Calculated properties

DFT-LDA run on trigonal B2NP (P-3m1, No. 164) finished: density of states N(E) averaged over approximately EF ± 0.2 eV = 0.279 states/eV per atom, Fermi velocity averaged over the Fermi surface = 9.877 10⁵ m/s
vdW-DF-cx run on FePt (Pm-3m) (remark: not the ground state) finished: density of states N(E) averaged over approximately EF ± 0.2 eV = 1.405 states/eV per atom, Fermi velocity averaged over the Fermi surface = 3.048 10⁵ m/s, degree of spin polarisation around EF = -82.64 %, largest on-site spin moment = 3.029 μB; vs measured: FePt (CuAuI type, P4/mmm): ordered moment 2.8 μB (for Fe, 300 K, ordered, moment parallel to c, neutron diffraction)
DFT (PBE) run on monoclinic Sb2FeAlO6 (C2/m, No. 12) finished: density of states N(E) averaged over approximately EF ± 0.2 eV = 0.296 states/eV per atom, degree of spin polarisation around EF = -63.36 %
DFT (PBEsol) run on orthorhombic Fe3Co5 (Pmm2, No. 25), biaxial ε∥ = -0.8%, (010) plane (remark: doubtful) finished: magnetic moment = 0.8 μB/atom
MACE-MPA-0 (machine-learned potential) run on tetragonal CeLi2P2 (P4/nmm, No. 129) finished: B0 = 51 GPa
MS2 run on orthorhombic Cu2In2HfSnO8 (Imm2, No. 44) finished: calculated band gap = 0.0 eV
DFT (PBEsol) run on alpha-NaMnO2 (C2/m) finished: largest on-site spin moment = 3.518 μB; vs measured: ordered moment 2.92 μB (for Mn, neutron powder diffraction)
DFT (PBEsol) run on tetragonal Li2CaTa2O7 (I4/mmm, No. 139) finished: volume = 12 Å³/atom